Zn₂Pb₂SeTe₃ (P4̄m2, No. 115) / PET-OMAD-S (machine-learned potential) / volume 33.7 Å³ per atom
NiBa₃O₄ (R3̄c, No. 167), +2% axial strain along [0001] at fixed cross-section / rigid-ion Morse (force field) / energy relative to the unstrained cell 2.145 meV/atom / uniaxial stress, positive in tension 1.756 GPa
U3O8 (P-31m), +3.6% shear strain between [1-100] and [11-20] / HSE / largest spin moment on one atom 0.876 μB
Sb₂Se₃ (P3̄m1, No. 164) / HSE06+D3(BJ) / formation energy -0.26 eV per atom [experiment: Sb2Se3 (Pnma): formation enthalpy = -128 kJ/mol, or -0.265 eV per atom (at 298.15 K, by direct synthesis calorimetry)]
Ir₁₂FeMn₃ (Im3̄m, No. 229) / GGA-PBEsol / theoretical band gap 0.00 eV
ZnCd2Sn3O6 (P4mm) / PBE0 / theoretical band gap 1.68 eV
IF₅ (Cmc2₁, No. 36), biaxial ε∥ = +2%, (001) plane / HSE06+D3 / longest distance from F to its first shell of neighbours 1.913 Å / strain normal to the (001) plane -1.130 %
Sc₂YGe₄ (Immm, No. 71), same cell size and shape as YSc₂Si₄ / DFT-LDA / density of states within about 0.2 eV of the Fermi level 0.322 states/eV per atom